Computed values

Calculations on CrCo$_2$Ni$_2$ (C2/m) with DFT-PBEsol (remark: doubtful) yield a density of states N(E) averaged over approximately E$_F$ ± 0.4 eV of 1.267 states/eV per atom, an electron spin polarization in an energy window around E$_F$ of -29.74 %, a polycrystalline shear modulus in the Voigt-Reuss-Hill approximation of 127.8 GPa, a Young's modulus (Voigt–Reuss–Hill average) of 325.4 GPa, a maximum phonon frequency at Γ (simulation cell) of 284.1 cm⁻¹ and a largest single-site spin moment (m$_{max}$) of 1.201 Bohr magnetons.
With vdW-DF2, we obtain for HgPbF$_6$ (R$\bar{3}$) an E$_{form}$ of -1.83 eV per atom.
Calculations on RbHI$_2$ (I4/mcm) (fixed CsHI$_2$ cell) with MACE-MPA-0 (machine-learned potential) yield a minimum optical phonon frequency ω$_{min}$ at the Γ point (imaginary modes negative) of 13.00 cm⁻¹.
With DFT-r2SCAN, we obtain for Na$_2$SnTeO$_6$ (R$\bar{3}$) a hole effective mass m$_h$* harmonically averaged over directions of 2.937 m₀.
With PET-OMat-S (machine-learned potential), we obtain for MgZnSSe (P6$_3$mc) (external pressure of 4 GPa) a κ$_l$,avg (300 K) of 10.21 W m-1 K-1, a κ$_{ph}$(300 K) perpendicular to the c axis of 11.89 W m-1 K-1, a κ$_L$ along the c axis at 300 K of 6.846 W m-1 K-1 and a mean phonon thermal conductivity κ$_{ph}$ at 300 K, excluding phonon-isotope scattering of 10.61 W m-1 K-1.
Calculations on Ag$_2$Sb (Fm$\bar{3}$m) with AM05 yield a density of states N(E) averaged over approximately E$_F$ ± 0.2 eV of 0.388 states/eV per atom and a mean carrier speed at the Fermi energy of 8.936 10⁵ m/s.
With DFT-PBEsol, we obtain for Pt$_4$AgTi$_3$Cu$_2$ (Pmmm) a V/N of 14.5 A^3/atom.
Calculations on AgYGaSn (Pmmm) with DFT-r2SCAN yield a V/N of 21.5 A^3/atom.
With DFT-PBEsol, we obtain for Ag$_2$HgSnS$_2$TeSe (P1) a transverse acoustic velocity v$_T$ in polycrystalline form of 1.491 km s⁻¹ and a Debye temperature Θ$_D$ from the average sound velocity of 167.5 K.
Calculations on HfZr$_3$N$_4$ (Pmmm) with DFT-PBEsol yield an E$_{form}$ of -1.97 eV per atom.
With DFT-r2SCAN, we obtain for scandium orthovanadate (P2/c) a V/N of 10.2 A^3/atom. In the lab, ScVO4 (I41/amd) shows a volume of 11.79 Å³/atom (296 K, diffraction).
With DFT-HSE06, we obtain for Ba$_2$CdIn$_2$O$_6$ (C2/m) a minimum optical phonon frequency ω$_{min}$ at the Γ point (imaginary modes negative) of -101.0 cm⁻¹.
With r2SCAN+D3(BJ), we obtain for CaGa$_2$SiN$_4$ (I$\bar{4}$2m) a minimum optical phonon frequency ω$_{min}$ at the Γ point (imaginary modes negative) of 200.7 cm⁻¹, an average ε$_∞$ of 5.334, a mean long-wavelength refractive index of 2.309 and an optical birefringence (extraordinary minus ordinary) of -0.057.
With DFT-PBEsol, we obtain for Hg$_2$Zn$_3$S$_2$Te$_3$ (R3m) (biaxially strained by +0.5% in the (10$\bar{1}$0) plane) a V/N of 26.9 A^3/atom.
With DFT-r2SCAN, we obtain for Au$_2$In$_3$Ag (P$\bar{4}$m2) a ρ$_{ab}$ (phonon-limited, 300 K) of 10.27 uOhm cm, a phonon-limited electrical resistivity ρ$_c$ at 300 K of 12.42 uOhm cm, a total EPC strength λ of 0.518 and an average distance an electron travels between collisions at 300 K of 10.80 nm.
With HISS, we obtain for Y$_6$Zn$_3$AlGa$_2$ (Immm) (+3.6% [001] uniaxial strain) a density of states N(E) averaged over approximately E$_F$ ± 0.4 eV of 0.465 states/eV per atom, an elastic strain energy of 10.88 meV/atom and a stress along the uniaxial loading direction (positive for tension) of 4.133 GPa.
Calculations on L21 ZrAu$_2$In with DFT-r2SCAN yield a V/N of 19.4 A^3/atom. Measurements on it find a volume of 19.05 Å³/atom (diffraction).
Calculations on titanite-type CaGe$_2$O$_5$ (C2/c) (uniaxial [010] strain of -3%, laterally clamped) with DFT-r2SCAN yield an average nearest-neighbour interatomic distance of 1.823 angstrom, a distance from germanium to the closest atom in its first coordination shell of 1.739 angstrom and a maximum first-shell bond length around germanium of 1.939 angstrom.
With DFT-r2SCAN, we obtain for Zn$_5$S$_3$SeTe (Imm2) an E$_{form}$ of -0.84 eV per atom.
Calculations on CuAlSe2 (P42/m) (+0.75% biaxial strain in the (001) plane) with DFT-HSE06 yield a (001) out-of-plane strain of -0.055 %.
Calculations on InPbO$_3$ (P$\bar{3}$1m) with DFT-r2SCAN yield a V/N of 18.5 A^3/atom.
Calculations on Hf$_2$Zr$_4$Ga$_3$N$_3$ (P1) with DFT-PBEsol yield an E$_{form}$ of -1.24 eV per atom.
With DFT-PBEsol, we obtain for Sc$_3$P$_2$Se (Immm) (fixed Sc$_3$As$_2$Se cell) a minimum optical phonon frequency ω$_{min}$ at the Γ point (imaginary modes negative) of 120.0 cm⁻¹.
With r2SCAN+D3(BJ), we obtain for AgBSe$_2$ (Cc) (remark: doubtful: it includes the strain energy of another functional's geometry) an E$_{form}$ of -0.07 eV per atom.
Calculations on Lu$_2$Rh$_2$Sb (Immm) (fixed La$_2$Rh$_2$Sb cell) with DFT-r2SCAN yield a density of states N(E) averaged over approximately E$_F$ ± 0.2 eV of 0.449 states/eV per atom, a free-carrier plasma energy averaged over all directions of 3.516 eV and a ρ$_{0λ}$ averaged over transport directions of 22.11 10⁻¹⁶ Ω m².
With r2SCANh, we obtain for RbNaTa2O6 (Fm-3m) (on the lattice of KNaTa2O6) a calculated lowest direct bandgap of 3.446 eV.
With DFT-r2SCAN, we obtain for CdMoF6 (R-3) (on the lattice of ZnMoF6) (remark: without LO-TO splitting) a highest-frequency Γ mode without LO–TO splitting of 636 cm⁻¹.
With DFT-HSE06, we obtain for FrRbTiCl$_6$ (F$\bar{4}$3m) (fixed FrCsTiCl$_6$ cell) a calculated energy band gap of 3.69 eV.
With DFT-PBEsol, we obtain for scheelite calcium tungsten oxide (external pressure of 12 GPa) a V/N of 11.4 A^3/atom. As measured, CaWO4 (I41/a) at ambient pressure has a volume of 13.03 Å³/atom (diffraction).
With PET-OMat-S (machine-learned potential), we obtain for TaNb$_2$W$_3$C$_3$ (P3m1) a single-crystal elastic constant C44 of 102.3 GPa, a ν$_{VRH}$ of 0.296, a polycrystalline P-wave velocity of 5.650 km s⁻¹, a transverse acoustic velocity v$_T$ in polycrystalline form of 3.040 km s⁻¹ and a Debye temperature Θ$_D$ from the average sound velocity of 425.5 K.
Calculations on In$_3$Al$_4$P$_4$As$_3$ (R3m) with DFT-PBEsol yield a V/N of 23.5 A^3/atom.
Calculations on MgZn$_3$S$_2$Te$_2$ (R3m) with DFT (LDA) (remark: without LO-TO splitting) yield a highest-frequency Γ mode without LO–TO splitting of 343 cm⁻¹.